MgCu4Sn (F-43m): calculated and measured properties

Lattice constant a
- calculated, DFT-PBE: 7.089 Å
- calculated, DFT-PBEsol: 6.971 Å
- calculated, DFT (r2SCAN): 6.99 Å
- experiment: 7.042 Å
- experiment: 7.044 Å (cubic, ordered Cu2Mg (C15) type, X-ray diffraction)